Calculated properties

According to DFT (PBEsol), Zn3SSe2 in Imm2, no. 44 has a mean electron effective mass of 0.11 m_e.

At the DFT (PBEsol) level, Al3La3N2O6 in Cm, no. 8 (+1.2% uniaxial deformation along [001]) shows a hole mass (harmonic mean over directions) of 3.832 m_e, an energy relative to the unstrained cell of 1.016 meV/atom and a uniaxial stress, positive in tension of 1.942 GPa.

According to rSCAN, Pt in Fm-3m has an elastic constant C44 of 55.30 GPa. Experiment gives Pt (Fm-3m) a C44 of 76 GPa (fcc).

According to DFT (PBE), ZrSiC2 in P3m1, no. 156 has an elastic constant C33 of 347.9 GPa, an elastic constant C44 of 4.43 GPa and a Poisson's ratio (Hill average) of 0.397.

At the DFT (PBEsol) level, Al3PAs2 in P3m1, no. 156 (under biaxial strain of -0.5% in the (0001) plane) shows a lowest optical phonon at the zone centre (negative if imaginary) of 64.68 cm⁻¹ and a mean electronic relative permittivity of 9.081.

At the Tersoff (force field) level, ordered Ge0.0625Si0.9375 in Amm2, no. 38 shows a volume of 20.2 Å³/atom.

According to DFT (PBEsol), SrHfBi2Sb4 in P4/mmm (at 3 GPa) has a lattice constant a of 5.097 Å, a lattice constant c of 8.003 Å, a density of 9.353 g/cm³, a mean distance to the nearest neighbour of 3.185 Å, a shortest distance from Bi to its first shell of neighbours of 3.126 Å and a longest distance from Bi to its first shell of neighbours of 4.001 Å.

According to DFT (PBEsol), K2Na2OI2 in I4/mmm has a mean electron effective mass of 0.31 m_e.

At the DFT (PBE) level, ordered FeCuIn0.5Al0.5 in P-6m2, no. 187 (pressure: 2.5 GPa) shows a computed band gap of 0.00 eV.

According to revPBE+D3(BJ), potassium nitrite in Cm, no. 8 has a computed smallest direct gap of 2.623 eV.

According to DFT (PBE), PdCo3Fe4 in P4/mmm, no. 123 has a net magnetic moment of 2.06 μB/atom.

According to DFT (PBE), ordered Ga0.5Al0.5As0.5Sb0.5 in P3m1, no. 156 (under biaxial strain of -0.5% in the (0001) plane) (remark: without LO-TO splitting) has a highest zone-center phonon frequency of 345 cm-1.

According to vdW-DF, CaF2-type cobalt disilicide has a volume of 13.5 Å³/atom. Experimentally, CoSi2 (Fm-3m) has a volume of 12.87 Å³/atom (diffraction).

At the rev-vdW-DF2 level, Al3TiO6 in R3, no. 146 (under biaxial strain of +2.25% in the (0001) plane, other dimensions fixed) shows a density of states within about 0.2 eV of the Fermi level of 0.495 states/eV per atom, a spin polarisation near the Fermi level of 100 %, a largest spin moment on one atom of 0.871 μB, an energy relative to the unstrained cell of 15.44 meV/atom and a mean in-plane stress, positive in tension of 11.82 GPa.

According to WC, ScBiAl2O6 in P4/mmm (remark: doubtful: it includes the strain energy of another functional's geometry) has a formation energy of -2.50 eV/atom.

At the DFT (PBE) level, TiZrHfSiO8 in P2, no. 3 (under biaxial strain of -1% in the (100) plane) shows a computed band gap of 2.67 eV.

At the DFT (r2SCAN) level, Ga5AlAs6 in P3m1 shows a formation energy of -0.49 eV/atom.

According to PET-OMat-S (machine-learned potential), NiPt3Ti4Si8 in Pm, no. 6 (-1% uniaxial deformation along [001]) has a volume of 15.3 Å³/atom.

At the DFT (PBEsol) level, Ni7Co2Fe3 in Pmm2, no. 25 shows a net magnetic moment of 1.31 μB/atom.

At the DFT-LDA level, Zn2SbBr in R3m, no. 160 shows a bulk modulus of 41 GPa.

At the DFT (PBE) level, WSiC2 in P63mc shows a formation energy of 0.31 eV/atom.

According to B3LYP, RbCdScN2 in P-4m2 has a computed band gap of 1.57 eV.

At the PET-OMat-S+D3(BJ) (machine-learned potential) level, ordered GaTe0.75S0.25 in P3m1, no. 156 shows a lowest optical phonon at the zone centre (negative if imaginary) of 18.78 cm⁻¹.

According to DFT (PBE), BScN2 in P-4m2, no. 115 has a computed smallest direct gap of 0.688 eV.

At the DFT (PBEsol) level, MoIrO5 in Amm2, no. 38 (under biaxial strain of +3.6% in the (001) plane) shows a volume of 13.6 Å³/atom.

According to DFT (r2SCAN), Sn3SiO8 in C2/m has a mean electron effective mass of 0.25 m_e.

According to DFT (PBEsol), AlRuBi2O6 in P4/mmm, no. 123 (at the lattice parameters of Bi2RuTiO6) has a density of states within about 0.2 eV of the Fermi level of 0.350 states/eV per atom, a spin polarisation near the Fermi level of -34.35 % and a largest spin moment on one atom of 0.799 μB.

At the GFN1-xTB (tight binding) level, ordered Ge0.625Si0.375 in Cm, no. 8 (-1% uniaxial deformation along [010]) shows an energy relative to the unstrained cell of 0.831 meV/atom and a uniaxial stress, positive in tension of -1.089 GPa.

At the optB86b-vdW level, ordered W0.5Mo0.5Se3 in Amm2, no. 38 shows a density of states within about 0.2 eV of the Fermi level of 0.518 states/eV per atom.

At the WC level, PtHfS4 in P2/m, no. 10 shows a computed band gap of 0.63 eV.

At the DFT (PBEsol) level, Cu2Be in Fd-3m, no. 227 shows a formation energy of 0.34 eV/atom.

At the PBE+D3(BJ) level, ordered MgCl1.5Br0.5 in P3m1, no. 156 shows a lowest optical phonon at the zone centre (negative if imaginary) of 24.69 cm⁻¹ and a mean electronic relative permittivity of 3.034.